Simulation summary

With PBEsol, we obtain for CaSrTi2O6 in P4/mmm, no. 123 a volume per atom of 11.6 A^3/atom.
Calculations on Ge2HfZrO6 in R3m, no. 160 with SevenNet-0 (machine-learned potential) yield a volume per atom of 14.6 A^3/atom.
With PET-OMat-S (machine-learned potential), we obtain for Mg2HgZnS4 in Cm, no. 8 a volume per atom of 23.3 A^3/atom.
With PET-OMAD-S (machine-learned potential), we obtain for NaYAsBr in R3m (at 2 GPa) a volume per atom of 25.0 A^3/atom.
With PET-OMat-S+D3(BJ) (machine-learned potential), we obtain for LiIO3 in P6_3, no. 173 (under uniaxial strain of +1% in the [0001] direction) a volume per atom of 13.0 A^3/atom. Experimentally, unstrained LiIO3 (P63) has a volume of 13.44 Å³/atom (diffraction).
With PBE, we obtain for HfZrGeSiO8 in I-4, no. 82 a volume per atom of 10.3 A^3/atom.
With rigid-ion Morse (force field), we obtain for tetragonal SrSnO3 in I4/mcm, no. 140 a volume per atom of 13.4 A^3/atom. When SrSnO3 (Pnma) is measured, the volume is 13.13 Å³/atom (diffraction).
Calculations on Cs2SnPbI6 in P4/m, no. 83 with PBE yield a volume per atom of 49.9 A^3/atom.
Calculations on KInHf2Se6 in Amm2, no. 38 with PBEsol yield a volume per atom of 28.0 A^3/atom.
Calculations on GeAs2S2Te2 in I-4m2, no. 119 with PBEsol yield a volume per atom of 23.9 A^3/atom.
With SevenNet-l3i5 (machine-learned potential), we obtain for PbAl2TiO6 in P4/mmm, no. 123 (at 5 GPa) a volume per atom of 9.9 A^3/atom.
With PBE, we obtain for PtNiSi in F-43m, no. 216 a volume per atom of 14.7 A^3/atom.
With PBE+D3(BJ), we obtain for rock-salt SnP a volume per atom of 20.9 A^3/atom.
Calculations on Mo3WS8 in Imm2, no. 44 (ε_biax = -1% in the (010) plane) with GFN1-xTB (tight binding) (remark: doubtful: it relaxed to a cell whose proportions differ from the given one's by over 8%) yield a volume per atom of 17.3 A^3/atom.
With RPBE, we obtain for TaNbN2 in Pmma, no. 51 a volume per atom of 11.0 A^3/atom.
With PBE, we obtain for CoNi3Si8 in Cmmm, no. 65 a volume per atom of 13.2 A^3/atom.
With MACE-MPA-0 (machine-learned potential), we obtain for HfTiGe2O8 in Pm, no. 6 (under uniaxial strain of +2.4% in the [010] direction) (remark: doubtful) a volume per atom of 17.5 A^3/atom.
With GFN1-xTB (tight binding), we obtain for Ga6PAs5 in P3m1 a volume per atom of 23.8 A^3/atom.
With MACE-MPA-0 (machine-learned potential), we obtain for CoPt2NiSi4 in Pm, no. 6 (ε_biax = +1.5% in the (001) plane) a volume per atom of 13.8 A^3/atom.
With SevenNet-l3i5 (machine-learned potential), we obtain for W2Mo5 in C2/m, no. 12 (under uniaxial strain of -1.5% in the [001] direction) a volume per atom of 16.0 A^3/atom.
With PBE, we obtain for HfTaNbC3 in P-3m1 (P-3m1 order with 33% unlike pairs) a volume per atom of 11.6 A^3/atom.
With PET-OMat-S (machine-learned potential), we obtain for Cs2PtAuO6 in Fm-3m, no. 225 a volume per atom of 15.8 A^3/atom.
Calculations on wurtzite InSb in P6_3mc, no. 186 with PET-OMAD-S (machine-learned potential) yield a volume per atom of 34.6 A^3/atom. In the lab, InSb (F-43m) shows a volume of 33.98 Å³/atom (diffraction).
With EAM (force field), we obtain for FePd3 in P4/mmm, no. 123 (remark: not the ground state) a volume per atom of 14.0 A^3/atom.
With PBE+D3(BJ), we obtain for SnPtTe4 in P2/m (-1% uniaxial strain along [010]) a volume per atom of 26.9 A^3/atom.
With PBEsol, we obtain for Mg14SnSb in Amm2, no. 38 (ε_biax = -2.4% in the (001) plane) a volume per atom of 22.0 A^3/atom.
Calculations on ZnSnO2 in P4mm, no. 99 (at 1.5 GPa) with rev-vdW-DF2 yield a volume per atom of 16.1 A^3/atom.
With PET-OMat-S (machine-learned potential), we obtain for MnCo in Pm-3m a volume per atom of 11.6 A^3/atom.
With PET-OMat-S (machine-learned potential), we obtain for ZnS in P6_3mc, no. 186 (initially P63mc) a volume per atom of 20.2 A^3/atom. When it is measured, the volume is 19.78 Å³/atom (16-layer polytype, diffraction).
With PBEsol, we obtain for ReSb4 in P-1 (-0.5% biaxial strain in the (100) plane) a volume per atom of 25.9 A^3/atom.
With optB88-vdW, we obtain for Hf2Ni3Si4 in Cmce (+1% biaxial strain in the (001) plane) a volume per atom of 13.8 A^3/atom.
With LDA, we obtain for W2MoSi6 in I4/mmm a volume per atom of 13.2 A^3/atom.